Simulation summary

Experiment gives unstrained NbS (P63/mmc) a volume of 15.42 Å³/atom (diffraction). According to optB88-vdW, NiAs-type niobium(II) sulfide (-2.25% uniaxial strain along [11-20]) has a volume of 15.6 Å³/atom.